{"compound": "S", "space_group": "P4_12_12", "system": "at 4 GPa", "method": "LDA", "V/N [Å3/atom]": 17.8, "measured": "S (Fddd) at ambient pressure: volume = 25.52 Å³/atom (diffraction)"}
{"compound": "Pd2Ge", "space_group": "P4/nmm", "system": "-1.2% biaxial strain in the (001) plane", "method": "PET-MAD-S 1.6 (machine-learned potential)", "V/N [Å3/atom]": 15.3}